K2InCl5·H2O (Pnma): theory against experiment

Volume: calculated: r²SCAN 22.94 Å³/atom | measured: 22.60 Å³/atom (diffraction)